compound	space group	system	theory	remark	result	expt.
orthorhombic PtSn4	Ccce	under biaxial strain of -0.75% in the (001) plane	PBEsol	-	density of states within about 0.2 eV of the Fermi energy 0.332 states/eV per atom; strain energy 1.012 meV atom⁻¹; ⟨σ∥⟩ (tension positive) -0.880 GPa	-
trigonal PtSnV2Se8	P3m1	under biaxial strain of +1% in the (0001) plane	rev-vdW-DF2	-	density of states within about 0.4 eV of the Fermi energy 0.527 states/eV per atom; spin polarisation in the vicinity of the Fermi level 68.60 %; maximum site-projected spin moment 1.356 Bohr magnetons; strain energy 1.715 meV atom⁻¹; ⟨σ∥⟩ (tension positive) 1.174 GPa	-
orthorhombic Zr2Ni2GeSi	Pmn2_1	at the lattice parameters of Ti2Ni2GeSi	LDA	doubtful: the average over energy may be far from the value at the Fermi level itself, and can even change the other way	density of states within about 0.4 eV of the Fermi energy 0.416 states/eV per atom	-
orthorhombic bismuth selenobromide	Pnma	ε_[100] = +1.6%, uniaxial	PBE+D3(BJ)	-	calculated bandgap 1.46 eV	unstrained BiSeBr (Pnma): optical gap = 1.54 eV (light polarised E perpendicular to c)
quartz (silica)	P3_221	under biaxial strain of +1.6% in the (0001) plane	SCAN	-	calculated minimum direct band gap 6.910 eV	unstrained SiO2 (P42/mnm): optical gap = 8.75 eV (single crystal, 290 K, optical absorption threshold)
cubic Ti6IrAu	Pm-3	ε_[001] = +3%, uniaxial	PBEsol	-	mass density 8.888 g/cc; average nearest-neighbor distance 2.546 Å; shortest Ti–X distance (X in the first shell) 2.425 Å; distance from Ti to its farthest first-shell neighbor 3.119 Å; average transverse strain -0.879 %	-
tetragonal tungsten disilicide	-	-	PBEsol	-	lowest Γ-point phonon frequency excluding acoustic modes (imaginary reported as negative) 263.6 cm-1	-
trigonal HgBe3S4	P3m1	-	LDA	-	electron band mass 0.29 m_0	-